{"formula": "PbMn2Br6", "sg": "C2/m", "xc": "PBEsol+U+SOC", "net magnetic moment μ [μB/atom]": 1.11}
{"formula": "RuIr3 (110)", "sg": "P4/mmm", "case": "3.8 Å slab", "xc": "PBEsol+DMFT", "maximum long-time d-shell magnetic moment in the paramagnetic phase [μ_B]": 0.347, "largest instantaneous d-shell moment m_inst [μ_B]": 1.651, "m*/m_band": 1.107}
{"formula": "IrCu3Al6", "sg": "P3m1", "case": "(11-20) surface, 8.3 Å film", "xc": "OFR2", "remark": "doubtful: it includes the strain energy of another functional's geometry", "surface energy σ [J/m^2]": 1.40}
{"formula": "Ti2Pd2GaSb (110)", "sg": "I-42d", "case": "8.5 Å slab", "xc": "SevenNet-0 (machine-learned potential)", "surface energy σ [J/m^2]": 1.01}
{"formula": "ZrTa2C3", "sg": "C2/c", "case": "neutral tantalum on the zirconium site, 36-atom supercell, elemental reference states", "xc": "PET-MAD-S 1.6 (machine-learned potential)", "E_f [eV]": 0.74}
{"formula": "FeCoNi", "case": "(001) film, about 11 Å thick (on the ordered crystal's own axes), with Mn for the outermost Fe", "xc": "PBEsol", "net magnetic moment μ [μB/atom]": 1.75}
{"formula": "RaO", "sg": "Fm-3m", "case": "(110) surface, 10.0 Å film", "xc": "PBEsol", "ionisation energy [eV]": 2.40}
{"formula": "Cu2In3Ga", "sg": "P-4m2", "case": "neutral O interstitial, 24-atom cell, from the pure elements", "xc": "r2SCAN+D3(BJ)-ATM", "remark": "doubtful: it includes the strain energy of another functional's geometry", "E_f [eV]": -1.45}
{"formula": "ordered AlP0.6As0.4", "sg": "C2", "xc": "PET-MAD-S 1.6 (machine-learned potential)", "remark": "without LO-TO splitting", "maximum zone-center phonon frequency (no LO-TO splitting) [cm-1]": 424}
{"formula": "PrAu2Si2", "sg": "I4/mmm", "case": "(100) surface, 4.2 Å film", "xc": "PBEsol", "spin polarization P close to the Fermi level [%]": 78.72, "maximum spin magnetic moment on a single atom [μ_B]": 2.176}
{"formula": "Au4InSb3O8", "sg": "R-3m", "xc": "PBEsol", "volume [A^3/atom]": 16.4}
{"formula": "InAl3Sb4", "sg": "R3m", "case": "Si substituting for Sb (site 1 of 4), 25% Si", "xc": "PBEsol", "computed largest eigenvalue gap in the neighborhood of the Fermi level [eV]": 0.490, "computed E_LUMO − E_HOMO [eV]": 0.000}
{"formula": "Rb2PdF6 (111)", "sg": "Fm-3m", "case": "9.9 Å slab", "xc": "rev-vdW-DF2", "remark": "doubtful: it includes the strain energy of another functional's geometry", "surface energy σ [J/m^2]": 0.18}
{"formula": "LaCoN3", "sg": "C2/m", "xc": "r2SCAN+rVV10", "computed electronic band gap [eV]": 0.67}
{"formula": "GdPdSb", "sg": "P63mc", "case": "(10-10) surface, 7.9 Å film", "xc": "HSE06", "remark": "doubtful", "computed electronic band gap [eV]": 0.22}
{"formula": "Mn2Co21B6", "sg": "Fm-3m", "case": "nickel dopant on a cobalt site (3-fold site), site fraction 1/21", "xc": "SOGGA11", "density of states within about 0.4 eV of the Fermi energy [states/eV per atom]": 1.337, "spin polarization P close to the Fermi level [%]": -20.08, "net magnetic moment of the simulation cell (spin only) [μ_B]": 25.13, "maximum spin magnetic moment on a single atom [μ_B]": 2.754}
{"formula": "InCu3Ga4O8", "sg": "Pmm2", "case": "Zn substituting for Ga (site 1 of 2), 1 in 8", "xc": "vdW-DF2", "substitution energy E_sub [eV]": 0.93}
{"formula": "Ta3TiC3Si", "sg": "Cm", "case": "(010) surface, 4.6 Å film", "xc": "r2SCAN", "workfunction [eV]": 3.79}
{"formula": "ordered Mg0.2Zn0.8Te", "sg": "I-4m2", "case": "cadmium dopant on a zinc site (site 1 of 2), site fraction 1/12", "xc": "r2SCAN", "substitution energy E_sub [eV]": 0.02}
{"formula": "ordered Hf0.875Ti0.125C", "sg": "C2/m", "case": "scandium dopant on a hafnium site (site 4 of 4), site fraction 1/14", "xc": "PBEsol", "density of states within about 0.4 eV of the Fermi energy [states/eV per atom]": 0.168}
{"formula": "SrAgCrSe3", "sg": "P2_1/m", "case": "lead dopant on a silver site, site fraction 1/4", "xc": "r2SCAN+rVV10", "net magnetic moment of the simulation cell (spin only) [μ_B]": 13, "maximum spin magnetic moment on a single atom [μ_B]": 3.543}
{"formula": "Ga3SeS2", "case": "Cd substituting for Ga (site 4 of 6) in a sheet, 1 in 18", "xc": "HSE06", "remark": "doubtful: it includes the strain energy of another functional's geometry", "substitution energy E_sub [eV]": 1.43}
{"formula": "MgFe2 (10-10)", "sg": "P6_3/mmc", "case": "8.3 Å slab", "xc": "HSE06", "density of states within about 0.2 eV of the Fermi energy [states/eV per atom]": 0.271, "spin polarization P close to the Fermi level [%]": 16.95, "maximum spin magnetic moment on a single atom [μ_B]": 3.159}
{"formula": "Heusler HfNi2Al", "sg": "Fm-3m", "case": "(110) surface, 4.3 Å film", "xc": "PBEsol", "surface energy σ [J/m^2]": 1.94}
{"formula": "MgTi2C", "sg": "R3m", "case": "(11-20) surface, 7.7 Å film", "xc": "HSE06", "workfunction [eV]": 3.40}
{"formula": "Sr2HgO2Br2", "sg": "C2/m", "case": "indium dopant on a mercury site, site fraction 1/4", "xc": "vdW-DF2", "remark": "doubtful: it includes the strain energy of another functional's geometry", "substitution energy E_sub [eV]": -0.55}
{"formula": "MgCdHgS3", "sg": "Imm2", "xc": "PBEsol", "bulk elastic modulus [GPa]": 59}
{"formula": "silver aluminum sulfide (AgAlS2)", "sg": "P3m1", "case": "bismuth dopant on a sulfur site (4-fold site), dopant: Bi, 12.5%", "xc": "r2SCAN+D3(BJ)", "remark": "doubtful", "net magnetic moment of the simulation cell (spin only) [μ_B]": 0.375, "maximum spin magnetic moment on a single atom [μ_B]": 0.106}
{"formula": "silver indium selenide (AgInSe2)", "sg": "Fdd2", "xc": "PBEsol", "volume [A^3/atom]": 27.3, "lab value": "AgInSe2 (I-42d): volume 27.27 Å³/atom (diffraction)"}
{"formula": "ordered Ta0.75Nb0.25Ru", "sg": "P4/mmm", "xc": "PBEsol", "density of states within about 0.4 eV of the Fermi energy [states/eV per atom]": 0.854}
{"formula": "V3W", "sg": "Fm-3m", "case": "neutral vacant vanadium site (next to 4 V and 4 W), 32-atom supercell, W-rich conditions", "xc": "r2SCAN+SOC", "remark": "doubtful: it includes the strain energy of another functional's geometry", "E_f [eV]": 3.11}
{"formula": "Y3AuAl3Si2", "sg": "P-62m", "case": "(10-10) surface, 12.0 Å film", "xc": "PBEsol", "surface energy σ [J/m^2]": 1.26}